NaBiS2 (space group R-3m); vdW-DF-cx; lowest optical phonon at the zone centre (negative if imaginary) 105.9 cm⁻¹
ordered Si0.25Ge0.75 (space group P3m1, no. 156); LDA; lowest optical phonon at the zone centre (negative if imaginary) 57.24 cm⁻¹
rock-salt RbBr (space group Fm-3m, no. 225), -1.5% equibiaxial strain in (110); GGA-PBEsol; lowest optical phonon at the zone centre (negative if imaginary) 86.90 cm⁻¹; mean electronic relative permittivity 2.630; long-wavelength refractive index (mean over directions) 1.622; vs measured: unstrained RbBr (Fm-3m): electronic permittivity 2.3; unstrained RbBr (fcc, Fm-3m): refractive index 1.5528 (at 589 nm)
Bi4As (space group I4/mmm, no. 139); GGA-PBE; lowest optical phonon at the zone centre (negative if imaginary) -34.00 cm⁻¹
half-Heusler HfCoBi; WC; lowest optical phonon at the zone centre (negative if imaginary) 152.2 cm⁻¹
ordered W0.5Mo0.5 (space group Cmme, no. 67), +2% equibiaxial strain in (010); GGA-PBE; lowest optical phonon at the zone centre (negative if imaginary) 90.63 cm⁻¹
ordered Sn0.5Si0.5O2 (space group Cmmm, no. 65), -0.5% equibiaxial strain in (010); rigid-ion Morse (force field); lowest optical phonon at the zone centre (negative if imaginary) -207.4 cm⁻¹
MgCdNF (space group P3m1, no. 156), ε_biax = +3% in the (0001) plane, all other strains zero; PET-OMat-S (machine-learned potential); lowest optical phonon at the zone centre (negative if imaginary) 69.76 cm⁻¹
AgCo2Ni (space group I4/mmm, no. 139); EAM (force field); lowest optical phonon at the zone centre (negative if imaginary) 138.7 cm⁻¹
La2TiScO6 (space group P4/mmm, no. 123); MACE-MPA-0 (machine-learned potential); lowest optical phonon at the zone centre (negative if imaginary) -114.0 cm⁻¹
InAl2P2As (space group P3m1, no. 156); r²SCAN+D3(BJ)-ATM; lowest optical phonon at the zone centre (negative if imaginary) 58.51 cm⁻¹
ThTi2O6 (space group C2/m); SevenNet-l3i5 (machine-learned potential); lowest optical phonon at the zone centre (negative if imaginary) 99.32 cm⁻¹